1. YCuSe2 in P21/c: BLYP directionally averaged hole effective mass (harmonic mean) 0.321 m₀
2. rhombohedral ordered Sn0.3Si0.7 in R3m, -2.4% biaxial strain in (0001), no Poisson relaxation: HSEsol theoretical lowest direct bandgap 0.927 eV
3. hexagonal Sr5Bi3 in P63/mcm, uniaxial strain ε = -0.75% along [11-20]: PET-OMat-S (machine-learned potential) E_strain 0.405 meV/atom, axial stress under uniaxial loading (tensile positive) -0.436 GPa
4. CoCuAl2 in Pmc21: PET-OMat-S (machine-learned potential) VRH shear modulus G 49.36 GPa, E_VRH 131.6 GPa, Poisson's ratio (Hill) 0.333, isotropic aggregate V_P 5.853 km/s, polycrystalline transverse sound velocity 2.927 km/s, Debye temperature Θ_D from the average sound velocity 418.9 K
5. monoclinic Cu4SnSiO8 in P2/m: PBE smallest first-neighbour distance of tin 2.044 angstrom, distance from Sn to its farthest first-shell neighbor 2.212 angstrom
6. Ta3VO10 in Pm, +3% biaxial strain in the (001) plane, other dimensions held: PBEsol (remark: doubtful) directionally averaged hole effective mass (harmonic mean) 3.084 m₀
7. tetragonal Y4Ga3AlN8 in P-4: PBE0@PBE theoretical bandgap 3.7 eV
8. hexagonal CdS (cadmium sulfide) in P63mc, uniaxial strain ε = +1.5% along [0001]: PBEsol theoretical bandgap 1.0 eV [measured: unstrained CdS (sphalerite, F-43m): band gap = 2.4 eV]
9. orthorhombic Cd3PSb in Cmme: PET-OMAD-S (machine-learned potential) VRH shear modulus G 7.28 GPa, E_VRH 20.58 GPa
10. PtSSe, freestanding sheet: WC (remark: doubtful) IP 6.3 eV
11. HfZr2N3 in P-6m2: PBEsol cell volume per atom 12 Å^3/atom
12. InGa2Al3N6 in Cm, at 8 GPa: PBE cell volume per atom 11 Å^3/atom
13. orthorhombic TiNbSi4 in Amm2: PBEsol cell volume per atom 14 Å^3/atom
14. rhombohedral ordered In0.4Al0.6Bi in R3m: PW91 heat of formation 0.0 eV atom⁻¹
15. cubic Cu (copper) in Fm-3m: GFN1-xTB (tight binding) bulk modulus B_0 72 GPa [measured: bulk modulus = 137.3 GPa (fcc, 300 K, resonant ultrasound spectroscopy)]
16. hexagonal In2SbI in P63mc, +2% biaxial strain in (0001), no Poisson relaxation: PBE+D3(BJ) (remark: without LO-TO splitting) top zone-centre optical mode 173 cm-1